DFT results

Task: estimate the DFT (r2SCAN) result for SmPtP [P-6m2, no. 187].
Answer: cell volume per atom 19.8 Å^3/atom

Task: estimate the PBE+U result for alpha-Fe2O3 [R-3c, no. 167].
Answer: cell volume per atom 10.4 Å^3/atom
Measurements on Fe2O3 (R-3c) find a volume of 10.04 Å³/atom (diffraction).

Q: What does DFT (r2SCAN) give for NiGa2 [Fm-3m, no. 225]?
A: The cell volume per atom is 14.8 Å^3/atom.

Task: estimate the DFT (PBE) result for V7Cr2B2C7 [Cmmm, no. 65].
Answer: cell volume per atom 8.9 Å^3/atom

Task: estimate the DFT (r2SCAN) result for Sb6O13 [Imm2, no. 44].
Answer: cell volume per atom 14.4 Å^3/atom

Task: estimate the HSEsol result for Ag2ZrS3 [P31m, no. 157].
Answer: cell volume per atom 20.9 Å^3/atom

Q: What does r2SCAN+rVV10 give for RbClO4 [I-4]?
A: The cell volume per atom is 15.7 Å^3/atom.
When RbClO4 (Pnma) is measured, the volume is 16.82 Å³/atom (diffraction).

Q: What does DFT (PBE) give for PbGeF6 [R-3m, no. 166]?
A: The cell volume per atom is 13.6 Å^3/atom.

Task: estimate the r2SCAN+rVV10 result for GeSbI2 [P-3m1, no. 164].
Answer: cell volume per atom 35.0 Å^3/atom

Q: What does r2SCAN+U give for Mg4MnO5 [P-6m2, no. 187]?
A: The cell volume per atom is 9.6 Å^3/atom.

Q: What does DFT (r2SCAN) give for FeTaO4 [C2/m, no. 12]?
A: The cell volume per atom is 12.8 Å^3/atom.

Task: estimate the DFT (r2SCAN) result for LiFe(SO4)2 [P21/c, no. 14].
Answer: cell volume per atom 11.3 Å^3/atom

Task: estimate the DFT (r2SCAN) result for MgIr3B2 [P6222, no. 180].
Answer: cell volume per atom 12.5 Å^3/atom

Task: estimate the DFT (r2SCAN) result for HfP2 [Pnma, no. 62].
Answer: cell volume per atom 16.4 Å^3/atom

Q: What does r2SCAN+U give for BeAlVO4 [Cmcm, no. 63]?
A: The cell volume per atom is 9.2 Å^3/atom.

Task: estimate the DFT (PBE) result for PdCl2 [R-3, no. 148].
Answer: cell volume per atom 30.1 Å^3/atom
Experimentally, PdCl2 (Pnnm) has a volume of 23.33 Å³/atom (diffraction).